First-principles data

HfZrN2 (space group P4/mmm), (110) surface, 11.3 Å film / rVV10 / work function 2.66 eV
SnGe (space group R$\bar{3}$m), $\mathrm{Ga_{Sn}}$ defect, 1 in 14 / PBEsol / unit-cell edge length a 4.293 Å / c-axis lattice parameter 21.11 Å / doped-site bond distance d$_{avg}$, averaged over the 4 nearest neighbours 2.529 Å / ΔV/V (per-atom volumes) -1.567 %
SnSSe (space group P3m1) / PBE+D3(BJ) / unit-cell edge length a 3.754 Å / c-axis lattice parameter 17.86 Å
In$_{6}$Se$_{5}$S (space group Cm) / PBE+D3(BJ) / average volume per atom 28.8 Å^3/atom
magnesium germanium nitride (space group P3m1), neutral $\mathrm{V_{N}}$ defect (next to 3 Ge and 1 Mg), 36-atom cell / PBEsol / mean outward displacement of first-shell atoms from the defect site -0.011 Å / maximum atomic displacement in the host lattice 0.057 Å
Sr2MnO4, (001) film, about 12 Å thick / r2SCAN (remark: not the ground state; doubtful: so small a gap may close between the k-points) / theoretical energy gap 0.09 eV
WO3 (space group Pm-3m), neutral O vacancy, 32-atom cell / PBEsol (remark: doubtful: the moment doesn't fit the electron count, so bands are partly filled on this k-mesh) / total magnetic moment per cell 0.659 μB / maximum site-projected spin moment 0.129 μB
Pb$_{5}$S$_{4}$Se (space group Immm), $\mathrm{P_{S}}$ defect (site 2 of 2), 12.5% P / r2SCAN / theoretical largest gap near E$_{F}$ 0.510 eV / theoretical energy separation between the highest filled and lowest empty states 0.000 eV
In$_{3}$P$_{2}$As(1 0 0) (space group I$\bar{4}$m2), 4.3 Å film / PBE / ionization energy 5.23 eV
Cs2CdPbF6 (space group Fm-3m), neutral Cs vacancy, 40-atom cell / PBEsol / theoretical largest gap near E$_{F}$ 3.595 eV / theoretical energy separation between the highest filled and lowest empty states 0.000 eV
Hf$_{5}$C$_{2}$N$_{3}$ (space group C2/m), $\mathrm{S_{N}}$ defect (site 2 of 2), 1 in 9 / PBE (remark: doubtful) / ΔE$_{sub}$ 1.79 eV
GaAl$_{4}$As$_{5}$ (space group Cm) / PET-OMat-S (machine-learned potential) (remark: without LO-TO splitting) / highest Γ-point phonon frequency 360 cm⁻¹
cubic cesium silver indium chloride / PET-OMat-S (machine-learned potential) / average volume per atom 30.3 Å^3/atom [experiment: volume = 28.68 Å³/atom (213 K, diffraction)]
SnPtTe$_{4}$ (space group P2/m) / PBEsol / unit-cell edge length a 5.395 Å / b lattice parameter 4.130 Å / c-axis lattice parameter 7.255 Å
1T-platinum diselenide, sheet, 1 layer / LDA (remark: doubtful: it includes the strain energy of another functional's geometry) / formation energy per atom -0.23 eV atom⁻¹
Na$_{2}$Zn$_{2}$O$_{3}$ (space group P4$_{3}$2$_{1}$2), $\mathrm{Cl_{O}}$ defect (4-fold site), 1 in 12 / mBJ / theoretical largest gap near E$_{F}$ 3.046 eV / theoretical energy separation between the highest filled and lowest empty states 0.000 eV
ScGeBiTe$_{4}$ (space group R3m) / rev-vdW-DF2 / m$_{e}$* 0.50 m0
Li$_{2}$VMoO$_{4}$(0 1 0) (space group C2/m), 4.1 Å film / LDA / electronic DOS in a window of about ±0.2 eV centered on the Fermi energy 0.336 states/eV per atom / spin polarization near the Fermi level 1.02 % / maximum site-projected spin moment 0.492 μB
TiNbGe$_{4}$ (space group F222), $\mathrm{Ta_{Nb}}$ defect, 16.7% Ta / TPSS / electronic DOS in a window of about ±0.4 eV centered on the Fermi energy 0.354 states/eV per atom
fcc calcium / vdW-DF-cx / electronic DOS in a window of about ±0.4 eV centered on the Fermi energy 1.089 states/eV per atom / direction-averaged ω$_{p}$ 4.527 eV / bulk resistivity × MFP, directional mean 11.22 10⁻¹⁶ Ω m²
SnGeSTe(11$\bar{2}$0) (space group R3m), 8.2 Å film / HSE06 / theoretical energy gap 1.10 eV
CsRbO$_{6}$Cl$_{2}$ (space group R3m), $\mathrm{Te_{Cl}}$ defect (site 2 of 2), 1 in 6 / PBE / total magnetic moment per cell 1 μB / maximum site-projected spin moment 0.144 μB
NiCuZn$_{2}$ (space group Pmmm), under -2.4% of biaxial strain in the (010) plane ({001} on the underlying tetragonal axes) / PBE / unit-cell edge length a 2.633 Å / b lattice parameter 3.562 Å / c-axis lattice parameter 5.303 Å
NaAgN$_{2}$O$_{4}$ (space group Cm), $\mathrm{C_{N}}$ defect (site 2 of 2), 12.5% C / PBE / unit-cell edge length a 8.254 Å / b lattice parameter 3.693 Å / c-axis lattice parameter 8.178 Å / doped-site bond distance d$_{avg}$, averaged over the 2 nearest neighbours 1.243 Å / ΔV/V (per-atom volumes) 1.724 %
TaNbCo$_{6}$ (space group P$\bar{6}$m2), neutral $\mathrm{V_{Co}}$ defect (site 2 of 2), 24-atom cell / r2SCAN / electronic DOS in a window of about ±0.4 eV centered on the Fermi energy 0.962 states/eV per atom
Be$_{4}$NiSi (space group F$\bar{4}$3m), neutral $\mathrm{Be_{Ni}}$ defect, 24-atom cell, from the pure elements / PBEsol / formation enthalpy 2.15 eV
In5As3Sb2 (space group Cm) / PBEsol / mean In–neighbor distance (4 nearest neighbors) 2.712 Å
zinc metastannate(0 0 1) (space group C2/m), 11.8 Å film / r2SCAN / E$_{vac}$ − E$_{CBM}$ 5.79 eV
MnCo$_{2}$Au(1 1 0) (space group Pmm2), 6.4 Å film / PBE / γ$_{surf}$ 1.48 J m-2
Y2GeSiO7 (space group Cm) / MACE-MPA-0+D3(BJ) (machine-learned potential) / VRH shear modulus G 49.51 GPa / VRH-averaged elastic modulus E 131.6 GPa / maximum phonon frequency at Γ (simulation cell) 968.6 cm⁻¹ / Poisson's ratio from the Hill-averaged bulk and shear moduli 0.329 / isotropic aggregate V$_{P}$ 6.725 km/s / S-wave velocity of the polycrystalline material 3.396 km/s
chalcopyrite ZnSiAs2 (space group I-42d), (110) surface, 4.0 Å film / PBEsol / E$_{vac}$ − E$_{CBM}$ 4.36 eV
hexagonal-diamond germanium(10$\bar{1}$0), 10.4 Å film, hydrogen-capped / PBEsol / theoretical minimum direct band gap 0.657 eV